First-principles data

Within DFT (PBEsol), V₄Ba₅O₁₅ (P3̄m1, No. 164) is found to have a lowest zone-centre optic mode frequency (negative when imaginary) of -305.2 cm^-1, a mean electronic dielectric constant ε_∞ of 6.352 and an orientationally averaged refractive index in the long-wavelength limit of 2.520.
Within AFQMC, CdCN2 (R-3m) is found to have a cohesive energy of the solid of 4.520 eV atom⁻¹.
Within MACE-MPA-0 (machine-learned potential), Al₃PdFe₂ (P3̄m1, No. 164) is found to have a cell volume per atom of 12.6 Å³/atom.
Within TM, 3R-MoTe₂ (biaxially strained by -1.5% in the (0001) plane) is found to have a theoretical band gap of 0.93 eV. In experiments on MoTe2 (P63/mmc), the band gap is 0.85 eV (ionic gate spectroscopy).
AlInZrHf (P4mm, No. 99) was studied in HSE06 hybrid DFT, where its Debye temperature from elastic constants equals 332.8 K.
InScNa₂I₆ (R3, No. 146) was studied in r2SCAN meta-GGA, where its total (electronic + ionic) dielectric constant equals 11.7.
Within BLYP, GaNi₂Pd (P4/mmm, No. 123) (constrained to the PdNi₂Al lattice) is found to have a total magnetic moment per atom of 0.19 μ_B/atom.
Within r2SCAN+SOC, FrLi3S2 (P-3m1) is found to have a cell volume per atom of 33.6 Å³/atom.
Within SevenNet-0 (machine-learned potential), MgPb₆Se₇ (I4/mmm, No. 139) is found to have a bulk modulus of 40 GPa.
Al₂In₂NP₃ (Amm2, No. 38) (biaxially strained by -4.5% in the (001) plane) was studied in PBEsol+D3(BJ), where its ΔE vs. the undeformed cell equals 28.60 meV per atom and its mean in-plane stress (negative in compression) equals -5.226 GPa.
MnHf₃O (Pm3̄m, No. 221) was studied in r2SCAN meta-GGA, where its D(E) averaged from about 0.2 eV below to about 0.2 eV above E_F equals 0.507 states/eV per atom, its spin polarization near E_F equals -18.19 % and its maximum local spin moment equals 3.845 μB.
Within HSE06 hybrid DFT, Cu₂SrSe₂ (P3̄m1, No. 164) is found to have a cell volume per atom of 21.4 Å³/atom.